PET-OMat-S (machine-learned potential) predicts that CdFeO4 (space group Imma, #74) (at a pressure of 9 GPa) has a volume of 13 Å³/atom.

PBEsol gives ordered SnS0.5Se0.5 (space group Pmmn, #59) a lowest optical phonon at the zone centre (negative if imaginary) of -55.96 cm⁻¹.

r2SCAN+SOC predicts that wurtzite AlN (space group P6_3mc, #186) has a volume of 10 Å³/atom. As measured, it has a volume of 10.43 Å³/atom (diffraction).

r²SCAN gives ordered GeS0.25Te0.75 (space group Pm, #6) a calculated band gap of 0.3 eV.

PBEsol gives alpha-Ge3N4 (under biaxial strain of -0.8% in the (0001) plane) a lattice constant a of 8.164 Å, a lattice constant c of 5.984 Å, a density of 5.268 g/cm³, a mean distance to the nearest neighbour of 1.831 Å, a shortest distance from N to its first shell of neighbours of 1.825 Å and a longest distance from N to its first shell of neighbours of 1.848 Å. Measurements on unstrained Ge3N4 (α, P31c) find a = 8.196, c = 5.93 Å and a density of 5.25 g/cm³.

PBEsol gives a freestanding sheet of ordered Sn0.5Ge0.5Se (remark: doubtful: the k-points may have missed a band edge, or a crossing of bands) an ionization energy of 4.2 eV.

LDA predicts that a freestanding sheet of CrSe2 has a density of states within about 0.2 eV of the Fermi level of 0.884 states/eV per atom, a spin polarisation near the Fermi level of 89.02 % and a largest spin moment on one atom of 2.267 μB.

LDA predicts that δ2-MoN (+2% uniaxial strain parallel to [1-100]) has a volume of 10 Å³/atom. Experimentally, unstrained MoN (P63mc) has a volume of 10.01 Å³/atom (diffraction).

PBE0@PBE gives PbCd2SSe2 (space group P-3m1) a calculated band gap of 1.4 eV.

PBE predicts that AlFeLa2O6 (space group I4/m, #87) (remark: doubtful: the run may have ended in a false, metastable or unconverged electronic or spin state) has a net moment of 0.3 μB/atom.

PET-OMat-S (machine-learned potential) gives Pd2TaHfSi4 (space group Pm, #6) (under biaxial strain of +1% in the (100) plane) a volume of 16 Å³/atom.

PBEsol gives TaScBa2O6 (space group P4/mmm, #123) (remark: doubtful) a hole mass (harmonic mean over directions) of 1.629 m_e.